DFT results

- orthorhombic Ta13Cr3 (Amm2): r²SCAN theoretical density 15.14 g/cc, energy relative to the most stable decomposition products 91 meV/atom, cohesive energy (E_coh) 7.03 eV/atom, N(EF) 0.90 per eV per atom
- TlTiWO5F (Ima2): r²SCAN magnetic moment 0.00 μB/atom
- rhombohedral Nb3N2 (R-3c), (11-23)-oriented surface: r²SCAN E_surf 2.21 J/m^2
- rhombohedral ZrRh36Sn23 (R3): r²SCAN magnetic moment 0.00 μB/atom
- rutile tantalum(IV) oxide, (110)-oriented surface: r²SCAN E_surf 1.27 J/m^2
- monoclinic Ag2CdSiTe3S (Cm): r²SCAN+rVV10 E_f -0.26 eV/atom
- orthorhombic PbTm2Se4 (Pnma): r²SCAN+rVV10 cell volume per atom 26.6 Å3/atom
- cubic hafnium(IV) telluride (HfTe2) (Fd-3m), (100)-oriented surface: RPBE energy of hydrogen adsorption with the revised Perdew–Burke–Ernzerhof (RPBE) functional 0.44 eV
- monoclinic Sr2Ag2ZrS5 (C2/m): the study of doping limits (r²SCAN, against HSE06's band edges) n-type Fermi-level limit below EC 0.17 eV
- monoclinic ordered Cd0.4Zn0.6S (C2): G0W0 with spin-orbit coupling computed electronic band gap 3.00 eV
- orthorhombic Al8GeO14 (Pmc21): r²SCAN cell volume per atom 11.5 Å3/atom
- Bi2AsS2 (C2/m): HSE06 computed smallest direct band-gap energy Eg,dir 0.70 eV
- Ba6SrZr(BO3)6 (R-3): r²SCAN theoretical density 4.81 g/cc, energy relative to the most stable decomposition products -7 meV/atom, cohesive energy (E_coh) 6.48 eV/atom
- NiSn24Ge7Te32 (R3m): r²SCAN+rVV10 (remark: the magnetic order is undecided) maximum on-site magnetic moment 1.20 μB, μ_0M_s 0.00 T, spin polarization ratio at the Fermi energy (absolute value) 0.00 %, lowest energy among non-FM spin configurations, referenced to FM -3 meV per magnetic atom
- rock-salt YS (Fm-3m), no spin: r²SCAN+rVV10 cell volume per atom 20.9 Å3/atom; vs lab value: YS (Fm-3m): volume = 20.65 Å³/atom (diffraction)
- monoclinic Hf2PtCu (P21/m), (012)-oriented surface, slab: large: r²SCAN C adsorption energy (r2SCAN) 1.17 eV, O adsorption energy (r2SCAN) -3.02 eV, r²SCAN adsorption energy difference ΔE_C* − ΔE_O* 4.187 eV
- orthorhombic WFeB (Pnma), (210)-oriented surface: r²SCAN vacuum work function 4.94 eV
- tetragonal Zn15Sn16CSb32 (P-4): HSEsol E_f -0.02 eV/atom
- MgAl2SiN4 (Pc): HSE06 Nv*K* (electrons, HSE06) 1, HSE06 electron effective mass along the lightest direction 0.32 m0, largest principal electron effective mass (HSE06) 0.39 m0, smallest HSE06 direct gap between the first and second conduction bands near the band edge 1.19 eV, assured Nv*K* for electrons (HSE06) 1, assured HSE06 electron DOS effective mass 0.35 m0
- rhombohedral ordered PbTe0.5Se0.5 (R-3m): HSE06 computed smallest direct band-gap energy Eg,dir 0.95 eV, computed band-gap energy (incl. SOC) 0.21 eV; vs lab value: PbTe0.5Se0.5 (alloy, Fm-3m): band gap = 0.3 eV (300 K, optical gap)
- rhombohedral Zn2Ga2O5 (R3m), Cu(i): the study of a defect (r²SCAN, against HSE06's band edges) formation energy of the defect with the Fermi level at mid-gap, under growth conditions that favour it 0.84 eV, energy to form the interstitial from its elemental reservoir at a mid-gap Fermi level 0.84 eV
- M'-holmium orthotantalate, face: (0 1 0), atoms: as cut: a search for surface states (r²SCAN) (remark: 4f levels left out) computed portion of the bandgap spanned by surface states 0.41 eV, computed extent of occupied surface states into the band gap 0.41 eV, computed band gap narrowing due to unoccupied surface states 0.00 eV
- β-niobium subnitride (P-31m), (10-11)-oriented surface: PBEsol E_surf 2.95 J/m^2
- trigonal Sr24Hf5WO36 (P-3): r²SCAN0 cell volume per atom 15.4 Å3/atom
- spinel zinc manganese oxide: r²SCAN+U magnetic moment 0.00 μB/atom
- monoclinic SrGe7N10 (Pc): r²SCAN+rVV10 cell volume per atom 13.8 Å3/atom
- monoclinic HoMoO4Cl (C2/m): r²SCAN+rVV10 cell volume per atom 16.8 Å3/atom
- Pd4Si (Cmmm), (010) surface: r²SCAN E_surf 1.37 J/m^2
- rhombohedral Ba3Sc4O9 (R-3): r²SCAN cell volume per atom 14.4 Å3/atom
- orthorhombic Pd2In (Pnma), (210)-oriented surface: r²SCAN E_surf 1.20 J/m^2
- orthorhombic rubidium lead tribromide (RbPbBr3) (Cmcm), (011)-oriented surface: r²SCAN+rVV10 E_surf 0.27 J/m^2
- monoclinic Sr5Ge2N6 (C2/c): r²SCAN bulk elastic modulus 82 GPa